We ran PBE on Al₂NiCo in P4/mmm, #123 and found that its lattice parameter a is 4.053 angstrom, its c-axis lattice parameter is 2.902 angstrom, its density is 5.976 g cm⁻³ and its mean NN distance is 2.493 angstrom.
When Cr3CoO6 in Pc is calculated with PBE+U, the cell volume per atom is 9.9 Å3/atom.
When AlB2 in P6/mmm (-4.5% biaxial strain in the (0001) plane, other dimensions held) is calculated with PBEsol, the mean NN distance is 1.877 angstrom, the shortest Al–neighbor distance in the first coordination shell is 2.322 angstrom and the maximum distance from Al to its first-shell neighbors is 2.322 angstrom.
We ran r2SCAN+D3(BJ) on wurtzite CdTe in P63mc (started as Cmc21) and found that its cell volume per atom is 34.4 Å3/atom. In experiments on CdTe (F-43m), the volume is 34.01 Å³/atom (diffraction).
When SnGa₂Ti₂Ge in P4mm, #99 (under biaxial strain of -1.2% in the (001) plane) is calculated with PBEsol, the cell volume per atom is 17.3 Å3/atom.
When MgBaNa₂P₂O₈ in P3̄, #147 ((0001) biaxial strain, ε∥ = -2.25%, ε⊥ = 0) is calculated with HSE06@PBE, the calculated bandgap is 7.12 eV.
We ran PET-OMAD-S (machine-learned potential) on MoV₃Ta₂C₆ in P3m1, #156 and found that its K0 is 301 GPa.
When Ge₂Si in Imma, #74 (shear strain of +1.5% between the [001] and [100] directions) is calculated with HSE06@PBE, the calculated bandgap is 0.93 eV.
We ran PBEsol on Al₄CoIr in P4/mmm, #123 and found that its min. optical phonon freq. at Γ (imag. as negative) is 128.0 1/cm.
We ran HSE06 on Sn₂MgCdO₆ in R3, #146 (under biaxial strain of +1.2% in the (112̄0) plane) and found that its calculated minimum direct energy gap is 3.159 eV.
We ran MACE-MPA-0 (machine-learned potential) on AlIn₂AsSb₂ in P3m1, #156 and found that its ΔHf is -0.17 eV/atom.
We ran PET-MAD-S 1.6+D3(BJ) (machine-learned potential) on Ga₂TeSe in P6̄m2, #187 (P6̄m2-type order, 35% pairs of dissimilar atoms) and found that its cell volume per atom is 27.3 Å3/atom.
When HfSiW₂O₁₀ in Pmm2, #25 is calculated with PBE (remark: doubtful: it includes the strain energy of another functional's geometry), the ΔHf is -2.36 eV/atom.
When Cu₅Tl₃O₄ in C2, #5 is calculated with MACE-MPA-0 (machine-learned potential), the min. optical phonon freq. at Γ (imag. as negative) is 21.51 1/cm.
We ran PBEsol on SiWO₅ in Pm, #6 and found that its avg. NN distance at the Si site (5 neighbors) is 1.738 angstrom.
We ran PET-MAD-S 1.6 (machine-learned potential) on Pt₅SbPb in P4/mmm, #123 and found that its ΔHf is -0.12 eV/atom.
We ran PET-OMat-S (machine-learned potential) on Fe2O3 in R-3c (-0.8% biaxial strain in the (0001) plane) and found that its strain energy per atom is 1.529 meV/atom and its average in-plane stress (tensile positive) is -2.849 GPa.
We ran AM05 on LaLiSb₂O₇ in I4̄m2, #119 (remark: doubtful: it includes the strain energy of another functional's geometry) and found that its ΔHf is -1.90 eV/atom.
When Ge2SSe in Cc is calculated with HSE03, the calculated bandgap is 1.30 eV. Experiment gives Ge2SSe (alloy, Pnma) a band gap of 1.38 eV (polarised absorption and photoreflectance).
When h-BN (under biaxial strain of +2.4% in the (0001) plane) is calculated with GW (G₀W₀@PBE), the calculated bandgap is 4.90 eV. Experimentally, unstrained BN (hexagonal, P63/mmc) has a band gap of 6.4 eV (approximate).
When NiAuIn2 in P2/m is calculated with LDA, the cell volume per atom is 18.9 Å3/atom.
When KCu2Se2 in I4/mmm (at 1.5 GPa) is calculated with RPBE, the calculated bandgap is 0.00 eV.
We ran PET-OMAD-S (machine-learned potential) on WTi2 in I4/mmm (-1.5% biaxial strain in the (001) plane) and found that its strain energy per atom is 2.761 meV/atom and its average in-plane stress (tensile positive) is -1.901 GPa.
When PbGe₂SnTe₅ in P3m1, #156 (under 1 GPa pressure) is calculated with r2SCAN+rVV10 (remark: doubtful), the density of states within about 0.2 eV of the Fermi energy is 0.390 states/eV per atom.